Computed values

With DFT (PBE), we obtain for double perovskite strontium nickel molybdate in No. 87 (remark: not the ground state) a cell parameter a of 5.571 Å, a cell parameter along the c axis of 7.986 Å, a crystal density of 5.705 g/cc, a mean nearest-neighbor separation of 2.078 Å and a shortest nearest-neighbor distance of 1.929 Å. In experiments on Sr2NiMoO6 (I4/m), a = 5.549, c = 7.896 Å (diffraction).
Calculations on Si2C3 in No. 119 with DFT (r2SCAN) yield a cell parameter a of 2.972 Å and a cell parameter along the c axis of 21.31 Å.
Calculations on aluminum incorporated on the cadmium sublattice (Al_Cd) (next to 1 S and 3 Se) in ordered CdS0.5Se0.25Te0.25 in No. 160 (25% Al doping) with DFT (PBEsol) yield a cell parameter a of 4.308 Å, a cell parameter along the c axis of 40.42 Å, a mean dopant–neighbour distance over the 4 closest atoms of 2.489 Å and a change in average atomic volume of -2.784 %.
Calculations on Mo2CoNi in No. 47 with DFT (PBE) yield a cell parameter a of 2.641 Å, a b lattice parameter of 3.745 Å, a cell parameter along the c axis of 5.280 Å, a crystal density of 9.843 g/cc, a mean nearest-neighbor separation of 2.621 Å and a shortest nearest-neighbor distance of 2.603 Å.